Computed values

potassium monouranate (I4/mmm, #139) / LDA+U+SOC / volume: 16.9 Å³/atom; vs experiment: volume 17.62 Å³/atom (diffraction)
TaW₇ (C2/m, #12), uniaxial strain ε = -0.8% along [100] / r²SCAN / volume: 16.1 Å³/atom
BaZrSn₂O₇ (C2, #5) / GGA-PBEsol / volume: 16.0 Å³/atom
BaMg₅Ga₂ (Immm, #71) / WC / volume: 24.8 Å³/atom
10H-zinc monosulfide (P6₃mc, #186) / r²SCAN / volume: 19.5 Å³/atom; vs experiment: volume 19.76 Å³/atom (10-layer polytype, diffraction)
TiMoCo3Al3 (P-4m2) / r²SCAN / volume: 12.9 Å³/atom
RuFeCoGa (F-43m) / r²SCAN-L / volume: 12.6 Å³/atom
LuCo (Pm-3m) / GGA-PBEsol / volume: 16.5 Å³/atom
BAl3P2As2 (Cmm2) / LDA / volume: 18.7 Å³/atom
La2PbI2 (R-3m), +1% biaxial strain in the (001) plane / PET-OMat-S+D3(BJ) (machine-learned potential) / volume: 39.8 Å³/atom
hcp copper (P6₃/mmc, #194), +4.5% equibiaxial strain in (0001) / LDA / volume: 11.5 Å³/atom; vs experiment: unstrained Cu (Fm-3m): volume 11.81 Å³/atom (diffraction)
La₂GeBr₂ (P3̄m1, #164) / HSE06+D3 / volume: 34.0 Å³/atom
Ag3O2 (R-3m) / r²SCAN-L / volume: 16.8 Å³/atom
Zn₅Sc₃ (Cmmm, #65) / r²SCAN / volume: 17.4 Å³/atom
VSnSe3Te (Pm) / rev-vdW-DF2 / volume: 24.6 Å³/atom
Sb₂As₂Se₃Te₃ (R3m, #160) / MACE-MPA-0+D3(BJ) (machine-learned potential) / volume: 26.8 Å³/atom
Pt₂CoNiAl₄ (P4mm, #99) / PET-OMat-S (machine-learned potential) / volume: 13.3 Å³/atom
LiHg₂TlTe₄ (I4̄2m, #121) / r²SCANh / volume: 34.5 Å³/atom
LiZnGe (P6₃/mmc, #194) / GGA-PBEsol / volume: 15.7 Å³/atom; vs experiment: LiZnGe (P-6m2): volume 16.49 Å³/atom (diffraction)
Co₂InAg₃Au₄ (Amm2, #38) / SevenNet-l3i5 (machine-learned potential) (remark: not the ground state) / volume: 17.1 Å³/atom
BaNi₂Ga (P6₃/mmc, #194) / GGA-PBEsol / volume: 20.2 Å³/atom
zinc telluride (F4̄3m, #216) / GGA-PBEsol / volume: 27.9 Å³/atom; vs experiment: volume 28.08 Å³/atom (diffraction)
C₅H₆O₂ (P2₁/c, #14), at 4.5 GPa / rVV10 / volume: 7.2 Å³/atom; vs experiment: C5H6O2 (P21/c) at ambient pressure: volume 9.14 Å³/atom (163 K, diffraction)
TaMn2In (P4/mmm), spins alternating (110) planes / GGA-PBEsol / volume: 14.7 Å³/atom